Simulation summary

DFT-HSE06 predicts that a (110) film of MgO (about 10 Å thick, with Zn for the outermost Mg) has a computed smallest direct gap of 2.671 eV.

HSE06@PBE predicts that a sheet of α-SnSe (Pnma) (4 layers) has a computed smallest direct gap of 1.308 eV. Measurements on bulk SnSe (orthorhombic layered Pmcn, Pnma) find a smallest direct gap of 1.05 eV (300 K, polarised white-light reflection/transmission).

DFT-PBEsol gives orthorhombic BaF2 (Pnma) a computed smallest direct gap of 6.676 eV. When BaF2 (Fm-3m) is measured, the smallest direct gap is 11.0 eV (far-UV reflectance).

BLYP+D3(BJ) predicts that the (100) surface of GaAl2P3 (Imm2) (3.9 Å film) has a computed smallest direct gap of 2.365 eV.

PBE+D3(BJ) gives orthorhombic Zr₃HfSe₈ (#25) a computed smallest direct gap of 0.722 eV.

DFT-PBEsol predicts that the (112̄0) surface of wurtzite zinc monoselenide (#186) (thickness t = 8.1 Å) has a computed smallest direct gap of 2.017 eV. Experiment gives bulk ZnSe (wurtzite, P63mc) a band gap of 2.8 eV (300 K, direct).

HSE06@PBE predicts that the (001) surface of rutile MgF2 (P42/mnm) (6.2 Å film) has a computed smallest direct gap of 8.370 eV. In experiments on bulk MgF2 (P42/mnm), the band gap is 12.2 eV.

DFT-r2SCAN gives the (001) surface of cubic ytterbium(II) telluride (#225) (thickness t = 6.2 Å) (remark: doubtful: the gap is so narrow that the bands may be crossed or inverted) a computed smallest direct gap of 0.030 eV.

HSE06@PBE predicts that trigonal tin(IV) oxide (#152) has a computed smallest direct gap of 3.446 eV. As measured, SnO2 (rutile, P42/mnm) has a band gap of 3.62 eV (298 K).

HSEsol predicts that the (112̄0) surface of trigonal ScInN₂ (#156) (thickness t = 3.5 Å) has a computed smallest direct gap of 2.647 eV.

vdW-DF-cx gives a sheet of Ge2TeSe (Pmc21) (2 layers) (remark: doubtful: the cells may differ in a second way, such as a distortion that only some of them made, so their differences needn't come from the stated change) a computed smallest direct gap of 0.586 eV.

MS2 gives wurtzite CdSe (P63mc) a computed smallest direct gap of 1.028 eV. As measured, it has a band gap of 1.75 eV (n-type).

DFT-HSE06 gives the (110) surface of CsCl-type RbI (Pm-3m) (15.4 Å film) a computed smallest direct gap of 4.202 eV. Experiment gives bulk RbI (rocksalt, Fm-3m) a band gap of 6.1 eV.

DFT-PBE predicts that the (100) surface of ZrO2 (P42/nmc) (7.2 Å film) has a computed smallest direct gap of 3.489 eV. When ZrO2 (tetragonal, P42/nmc) is measured, the smallest direct gap is 5.87 eV (film, nanostructure, 5 nm layers in Al2O3 nanolaminate, Al2O3 absorption subtracted, optical transmission and reflection).

PBE+D3(BJ) gives a nanosheet of monoclinic Bi₂Sb₂SeTe₅ (#6) (2L) a computed smallest direct gap of 0.498 eV.

DFT-HSE06 gives monoclinic Mo₂S₃Se (#11) a computed smallest direct gap of 1.875 eV.

PW91 predicts that the (001) surface of Pb2P2S7 (C2) (21.8 Å film) has a computed smallest direct gap of 2.110 eV.

PBE+D3(BJ) gives the (112̄0) surface of trigonal GeSiCSn (#156) (thickness t = 7.4 Å) a computed smallest direct gap of 0.288 eV.

HSE06@PBE predicts that a nanosheet of monoclinic In₂GaSe₂S (#8) (layer count 1) has a computed smallest direct gap of 2.378 eV.

HSE06@PBE predicts that the (112̄0) surface of CuPt-ordered GaAlAs₂ (#160) (thickness t = 4.0 Å) has a computed smallest direct gap of 2.559 eV.

vdW-DF-cx gives a nanosheet of trigonal MoSTe (#164) (2L) a computed smallest direct gap of 1.425 eV.

DFT-PBE gives orthorhombic GaAl₄P₃As₂ (#44) a computed smallest direct gap of 1.467 eV.

DFT-PBEsol predicts that the (112̄0) surface of rhombohedral In₃GaAlSb₅ (#160) (thickness t = 9.0 Å) has a computed smallest direct gap of 0.917 eV.

PBE0@PBE gives monoclinic Mg₂Hg₂ZnTe₅ (#8) a computed smallest direct gap of 2.146 eV.

HSE06@PBE gives corundum (aluminum(III) oxide) a computed smallest direct gap of 7.931 eV. When it is measured, the band gap is 8.8 eV (α, 300 K).

rev-vdW-DF2 gives WS3 (P4/ncc) a computed smallest direct gap of 0.827 eV.

PBEsol+D3(BJ) predicts that the (0001) surface of rhombohedral LaOF (R-3m) (6.7 Å film) has a computed smallest direct gap of 4.732 eV.

DFT-PBE predicts that the (110) surface of zinc-blende gallium mononitride (#216) (thickness t = 9.7 Å) has a computed smallest direct gap of 1.529 eV. Experimentally, bulk GaN (zincblende, F-43m) has a band gap of 3.28 eV (0 K).

vdW-DF-cx predicts that α-SnO (P4/nmm) (remark: doubtful: the gap is so narrow that the bands may be crossed or inverted) has a computed smallest direct gap of 1.846 eV. When it is measured, the smallest direct gap is 2.27 eV.

DFT-PBE gives orthorhombic SrBiO₂Br (#63) a computed smallest direct gap of 3.381 eV.

HSEsol predicts that zinc telluride has a computed smallest direct gap of 1.895 eV. When ZnTe (F-43m) is measured, the band gap is 2.25 eV (cubic, 300 K).

DFT (LDA) gives trigonal lanthanum yttriate (#156) a computed smallest direct gap of 4.315 eV.